formula; symmetry; system; method; remark; result; measured
TaMo2; I4/mmm; -; AM05; doubtful: it includes the strain energy of another functional's geometry; ΔHf -0.2 eV atom⁻¹; -
InSbSe3; R3m; +1.5% biaxial strain in the (0001) plane; GW (G0W0@PBE); -; computed direct gap Eg,dir 0.842 eV; unstrained InSbSe3 (Pnma): band gap 0.92 eV (optical measurement)
Ge3Si3N8; P-6; +1.6% biaxial strain in the (0001) plane; DFT-PBEsol; -; average electron effective mass 0.36 m₀; -
S1 Se7 W4; P3m1, trigonal; -; PBE+D3(BJ); -; "a-axis lattice constant 3.262 Å; c 25.40 Å; density ρ 9.368 g cm⁻³; average nearest-neighbour interatomic distance 2.514 Å"; -
1T-hafnium diselenide; -; -; DFT (LDA); -; compression modulus 36 GPa; -
Cr1 O2 Pd1; C2/m, monoclinic; ε_biax = -1.5% in the (001) plane; DFT-PBE; -; "a-axis lattice constant 4.926 Å; unit cell dimension b 2.932 Å; c 6.360 Å; density ρ 7.106 g cm⁻³; average nearest-neighbour interatomic distance 1.985 Å; minimum distance from Pd to its nearest neighbors 2.030 Å"; -
Ge1 Sn1; P63/mmc, hexagonal; -; DFT-PBEsol; doubtful: it relaxed to a cell whose proportions differ from the given one's by over 8%; "vL (polycrystal) 3.615 km/s; aggregate shear-wave velocity VS 1.702 km/s; Debye temperature (elastic) 199.4 K"; -
cobalt diantimonide; Pnnm, orthorhombic; ε = +2% along [010], all other strain components zero; DFT-PBE; -; electronic DOS in a window of about ±0.2 eV centered on the Fermi energy 0.317 states/eV per atom; -
Cd7 Sn1; P4/mmm, tetragonal; -; SCAN; -; electronic DOS in a window of about ±0.2 eV centered on the Fermi energy 0.353 states/eV per atom; -
Nb1 Sc1 Te4; P-6m2, hexagonal; -; DFT (LDA); -; computed bandgap 0.0 eV; -
TaNbCN; Cm; Cm order with 75% unlike pairs; DFT-PBEsol; -; electronic DOS in a window of about ±0.4 eV centered on the Fermi energy 0.505 states/eV per atom; -
zirconium disulfide; -; sheet, +4.8% in-plane uniaxial strain perpendicular to the shortest lattice vector, other dimensions fixed; MACE-MPA-0 (machine-learned potential); without LO-TO splitting; top zone-centre optical mode 299 cm-1; -
orthorhombic WSnO4; -; ε_biax = +2.4% in the (010) plane; DFT-r2SCAN; -; "a-axis lattice constant 5.750 Å; unit cell dimension b 11.61 Å; c 5.132 Å; density ρ 7.109 g cm⁻³; average nearest-neighbour interatomic distance 1.897 Å; minimum distance from Sn to its nearest neighbors 2.188 Å"; WSnO4 (Pnna): a = 5.627, b = 11.649, c = 4.997 Å (diffraction, on the paper's own axes)
B1 Ga1 N1 Sb1; Pmm2, orthorhombic; -; rev-vdW-DF2; -; "density ρ 5.290 g cm⁻³; average nearest-neighbour interatomic distance 1.797 Å; a-axis lattice constant 2.812 Å; unit cell dimension b 5.795 Å; c 8.331 Å; average distance from the Ga site to its first coordination shell 1.981 Å"; -
In2Ge2O7; Fd-3m; +1% biaxial strain in the (110) plane, other dimensions held; MACE-MPA-0 (machine-learned potential); -; "E_strained − E_unstrained 2.808 meV per atom; avg. in-plane stress (+ = tension) 4.022 GPa"; -
Ni1 Ru1; R-3m, rhombohedral; ε_biax = +2% in the (0001) plane; WC; -; electronic DOS in a window of about ±0.2 eV centered on the Fermi energy 1.456 states/eV per atom; -
rock-salt VO; Fm-3m; -; PET-OMAD-S (machine-learned potential); -; average volume per atom 9 Å^3/atom; volume 8.57 Å³/atom (diffraction)
Hf5 N8 Si1; F-43m, cubic; -; SCAN; -; harmonic mean of the directional hole effective masses 0.709 m₀; -
FeCoB2; P21/m; +1.2% biaxial strain in the (010) plane; PET-OMat-S (machine-learned potential); -; average volume per atom 8 Å^3/atom; -
Ni1 Pr2 Si2; C2/m, monoclinic; -; DFT-PBE; -; ΔHf -0.7 eV atom⁻¹; -
Bi1 In1 Se2 Te1; R3m, rhombohedral; -; PBE+D3(BJ); -; ΔHf -0.4 eV atom⁻¹; -
F7 Na3 Ni2; I4/mmm, tetragonal; -; PBE+U; -; total magnetic moment per atom 0.0 μB per atom; -
antimony selenide; -; sheet, uniaxial Δa/a0 = +4%, with a the shortest lattice vector; DFT-PBEsol; -; "a-axis lattice constant 4.130 Å; unit cell dimension b 9.735 Å; average nearest-neighbour interatomic distance 2.706 Å; thickness between the outermost atoms 5.986 Å; minimum distance from Sb to its nearest neighbors 2.616 Å; largest Sb–ligand distance in the first coordination shell 2.997 Å"; -
NaBiZr2O6; P4/mmm; -; SevenNet-0+D3(BJ) (machine-learned potential); -; ΔHf -2.5 eV atom⁻¹; -
GeSiO4; F-43m; -; PBE+U; -; average volume per atom 19 Å^3/atom; -
Fe2PtPdNi4; Amm2; -0.5% uniaxial strain along [001]; DFT-PBEsol; -; computed bandgap 0.0 eV; -
Ge1 Ni3 Pt1 Si3; Pm, monoclinic; ε_biax = +1% in the (001) plane; DFT-PBEsol; -; "largest Ni–ligand distance in the first coordination shell 2.808 Å; perpendicular strain ε⊥ along the (001) normal -1.006 %"; -
Cd2SSe; P3m1; +3% biaxial strain in the (11-20) plane; DFT-PBE; -; average volume per atom 29 Å^3/atom; -
Co8 Fe2 Mn1 Pt1; Pmm2, orthorhombic; -; PET-OMat-S (machine-learned potential); -; "G_Hill 78.59 GPa; Young's modulus (Voigt–Reuss–Hill average) 198.8 GPa"; -
Ge8 Si1 Sn1; Cm, monoclinic; -; DFT-PBEsol; -; "a-axis lattice constant 13.44 Å; unit cell dimension b 4.060 Å; c 9.924 Å; density ρ 5.130 g cm⁻³; average nearest-neighbour interatomic distance 2.450 Å; angle between the a and c axes of the conventional cell 119.5 degrees"; -
Co1 Fe6 Pd1; Amm2, orthorhombic; under +1.5% shear between [100] and [010]; DFT-PBEsol; -; "average nearest-neighbour interatomic distance 2.433 Å; minimum distance from Pd to its nearest neighbors 2.477 Å; largest Pd–ligand distance in the first coordination shell 2.885 Å"; -
Ge1 Mg4 N8 Si1 Sn2; P1, triclinic; -; GLLB-SC; -; average electron effective mass 0.27 m₀; -